Task: estimate the G0W0@r2SCAN result for rosiaite (PbSb2O6) (start: r²SCAN).
Answer: G0W0-corrected r2SCAN minimum direct band gap 4.45 eV and smallest vertical gap minus band gap by single-shot GW on r2SCAN orbitals 0.46 eV

Q: What does r2SCAN, of the electrons alone, at long wavelengths give for NaRbO (space group P4/nmm, no. 129)?
A: The index of refraction is 1.764 and the optical anisotropy Δn is 0.024.

Task: estimate the r2SCAN, static, by perturbation theory result for CaHBO3 (space group P21, no. 4).
Answer: powder-averaged static SHG coefficient 0.35 pm/V and max. static d_eff (all polarizations parallel) 0.58 pm/V

Q: What does DFT-HSE06 give for SnPbK2O3 (space group R3m, no. 160)?
A: The net spin moment is 0.00 μB per atom.

Q: What does DFT-r2SCAN give for AuAgBr2 (space group C2/m, no. 12)?
A: The effective mass of electrons is 0.49 m0.

Task: estimate the r2SCAN+rVV10 result for SnIn4 (space group P-3m1, no. 164).
Answer: average volume per atom 26.0 Å³/atom

Task: estimate the r2SCAN+rVV10 result for Ca(OH)Br (space group C2/m).
Answer: calculated density 3.22 g/cm³, energy above the lowest-energy combination of other phases -65 meV per atom and cohesive energy Ec 4.43 eV atom⁻¹

In experiments on CdLa (Pm-3m), the volume is 29.89 Å³/atom (diffraction).
Q: What does DFT-r2SCAN give for CsCl-type CdLa (no spin)?
A: The average volume per atom is 30.4 Å³/atom.

Q: What does r2SCAN+D4 give for TeIBr (space group P21/m)?
A: The Vzz(I) is 108.99 10²¹ V/m², the ηQ(I) is 0.02 and the highest pure quadrupole resonance frequency of iodine-127 is 543.9 MHz.

Task: estimate the DFT-r2SCAN result for ScKO2 (space group R-3m, no. 166).
Answer: effective mass of electrons 0.83 m0

Experiment gives Si3N4 (P31c) a density of 3.19 g/cm³ (α, powder, X-ray density, X-ray diffraction) and a cohesive energy of 3993.2 kJ/mol (α).
Task: estimate the DFT-r2SCAN result for alpha-Si3N4 (space group P31c).
Answer: calculated density 3.19 g/cm³, energy above the lowest-energy combination of other phases -497 meV per atom and cohesive energy Ec 6.02 eV atom⁻¹

Q: What does DFT-HSE06 give for SbBr3 (space group P63, no. 173)?
A: The calculated smallest valence-to-conduction band separation at the same k-point is 3.67 eV.

Task: estimate the DFT-r2SCAN result for Rh3Hf3Ge2Si (space group P-62m, no. 189).
Answer: Allen–Dynes logarithmic average frequency 10.3 meV, λL (clean limit, r2SCAN) 95 nm, coherence length ξ of the defect-free superconductor calculated with the r2SCAN functional 38 nm, Fermi-surface variation of the superconducting energy gap Δ calculated with r2SCAN 109 % and λ⟨ω²⟩ (r2SCAN) 173 meV²

Task: estimate the DFT-r2SCAN result for V4TiB4P3 (space group P-6m2, no. 187).
Answer: r2SCAN electron-phonon resistivity at 300 K in the lowest-resistivity direction 16.78 μΩ-cm, ρ_max/ρ_min over crystal directions in r2SCAN 1.67, phonon-limited resistivity at 77 K from the Ziman formula (r2SCAN) 0.86 μΩ-cm, phonon-limited temperature coefficient of resistivity α (300 K) 0.472 % per K, Drude mean free time of electrons at 300 K from the r2SCAN functional 27.8 fs and plasma energy ħω_p (r2SCAN) 3.01 eV

Task: estimate the r2SCAN+rVV10 result for Nb3TeI7 (space group P3m1, no. 156).
Answer: electron DOS mass 1.19 m0, lightest principal electron mass 0.69 m0, largest principal value of the conduction-band effective mass tensor 2.07 m0, energy of the next band above the CBM at the same k-point, relative to the CBM 0.93 eV, hole density-of-states effective mass 7.28 m0 and smallest principal effective mass of holes 3.48 m0

Q: What does DD-r2SCANH with spin-orbit coupling give for LaSrBr5 (space group Cc, no. 9)?
A: The excess of the smallest direct bandgap over the fundamental bandgap at the DD-r2SCANH level is 0.17 eV.

In experiments on SbSI (phase not stated), the density is 5.23 g/cm³.
Q: What does r2SCAN+D4 give for SbSI (space group C2/m, no. 12)?
A: The calculated density is 5.02 g/cm³.

Task: estimate the DFT-r2SCAN result for Cr2TbLiO8 (space group P-4n2, no. 118).
Answer: high-frequency dielectric constant ε∞ (r2SCAN) 3.38

Experiment gives ICl (P21/c) a density of 3.86 g/cm³ (293 K, approximate).
Q: What does r2SCAN+rVV10 give for ICl (space group P21/c, no. 14)?
A: The calculated density is 4.04 g/cm³ and the cohesive energy Ec is 1.63 eV atom⁻¹.

In the lab, In2Se3 (R-3m) shows a volume of 27.85 Å³/atom (diffraction).
Q: What does DFT-r2SCAN give for In2Se3 (space group C2/m, no. 12)?
A: The average volume per atom is 27.5 Å³/atom.

Q: What does DFT (LDA) give for AlWO4 (space group C2/m)?
A: The TD-DFT optical penetration depth δp at λ = 30.4 nm is 19.2 nm, the TD-DFT optical penetration depth δp at λ = 58.4 nm is 5.9 nm, the TD-DFT reflectivity R at λ = 30.4 nm is 0.63 % and the TD-DFT reflectivity R at λ = 58.4 nm is 17.5 %.

Q: What does DFT-r2SCAN give for Pb2K2Ge2O7 (space group R-3m, no. 166)?
A: The ω_max(Γ) without LO-TO splitting is 914 cm⁻¹.

Q: What does DFT-r2SCAN give for ordered In0.25Ga0.75 (space group R-3m, no. 166)?
A: The calculated density is 6.51 g/cm³, the energy above the lowest-energy combination of other phases is 91 meV per atom, the cohesive energy Ec is 2.64 eV atom⁻¹ and the N(EF) is 0.34 per eV per atom.

Task: estimate the r2SCAN+rVV10 result for AlLiCs2Sb2 (space group Ibam, no. 72).
Answer: ΔEf -0.67 eV atom⁻¹